Calculated properties

Q: What does HSE12s give for PdCu15 [P-6m2]?
A: The volume per atom is 12.4 A^3/atom.

In experiments on TaRh3 (Pm-3m), the volume is 14.38 Å³/atom (diffraction).
Q: What does PBEsol give for TaRh3 [P6_3/mmc]?
A: The volume per atom is 14.2 A^3/atom.

Experiment gives Ti3Cu (P4/mmm) a volume of 15.53 Å³/atom (diffraction).
Task: estimate the PET-OMat-S (machine-learned potential) result for Ti3Cu [Pm-3m].
Answer: volume per atom 15.7 A^3/atom

Q: What does LDA give for Ti5Mg3 [Cmmm]?
A: The volume per atom is 17.3 A^3/atom.

Task: estimate the PET-OMAD-S (machine-learned potential) result for Ba2TiTaO6 [Fm-3m].
Answer: volume per atom 13.1 A^3/atom

Task: estimate the PBEsol result for Mo2Ru3 [P3m1].
Answer: volume per atom 14.1 A^3/atom

Task: estimate the PBEsol result for Zn3Si2GeP6 [C2].
Answer: volume per atom 19.0 A^3/atom

Q: What does MACE-MPA-0 (machine-learned potential) give for Si3GeC4 [Amm2] (at 6 GPa)?
A: The volume per atom is 11.2 A^3/atom.